1. Co2PtNi [Cmmm, No. 65]: PBE magnetization M 1.1 μB per atom
2. BaMnSb2 [I4/mmm, No. 139], at 0.5 GPa: r²SCAN+rVV10 magnetization M 0.0 μB per atom
3. SbFeO3 [R3m, No. 160], -1.5% uniaxial strain along [0001]: r2SCAN magnetization M 0.0 μB per atom
4. Cr21Fe2C6 [Fm-3m, No. 225]: PBE magnetization M 0.0 μB per atom
5. γ-nickel: LDA magnetization M 0.5 μB per atom; vs measured: saturation moment per atom = 0.62 μB (experimental value quoted from the CRC Handbook)
6. VMoS4, ultrathin sheet, on the lattice of WMoS4: PBEsol magnetization M 0.1 μB per atom
7. Fe6CoPt [P4/mmm, No. 123], +0.5% biaxial strain in the (001) plane: PBE magnetization M 2.3 μB per atom
8. MnFe2Pt4Pd5 [Pmmm, No. 47], on the lattice of MnFe2Pt4Ni5: LDA magnetization M 1.0 μB per atom
9. HfVSe2Te2, ultrathin sheet, +1% uniaxial strain along a shortest lattice vector: PBEsol magnetization M 0.2 μB per atom
10. CoIr2 [P-3m1, No. 164], +3% biaxial strain in the (0001) plane, other dimensions held: LDA magnetization M 0.5 μB per atom
11. CsCrP2Te7 [C2, No. 5], +2% uniaxial strain along [100], other dimensions held: PBE magnetization M 0.3 μB per atom
12. CaNi2O4 [I41/a, No. 88], +1.2% biaxial strain in the (001) plane: PBEsol magnetization M 0.3 μB per atom
13. Fe5CoNi4 [P2/m]: PBEsol magnetization M 1.6 μB per atom
14. K2MgCrF6 [I4/mmm, No. 139], at 2.5 GPa: r2SCAN magnetization M 0.4 μB per atom
15. SrFe2PbO6 [P4/mmm], at 8 GPa: r2SCAN magnetization M 0.7 μB per atom
16. Rh3Cu3Ni2 [R-3m, No. 166]: PBE magnetization M 0.3 μB per atom